{"compound": "SrAl2Si2", "space_group": "P-3m1", "method": "GGA-PBE", "atomic volume [A^3/atom]": 22.8}
{"compound": "CdSnSSe", "space_group": "R3m, No. 160", "method": "GGA-PBEsol", "formation enthalpy [eV per atom]": -0.46}
{"compound": "PdTe2", "space_group": "P-3m1", "system": "+2.4% biaxial strain in the (0001) plane", "method": "GGA-PBE", "atomic volume [A^3/atom]": 26.5, "measured": "unstrained PdTe2 (P-3m1): volume = 23.90 Å³/atom (113 K, diffraction)"}
{"compound": "TaPd2", "space_group": "Immm, No. 71", "method": "PET-OMAD-S (machine-learned potential)", "bulk modulus B [GPa]": 216}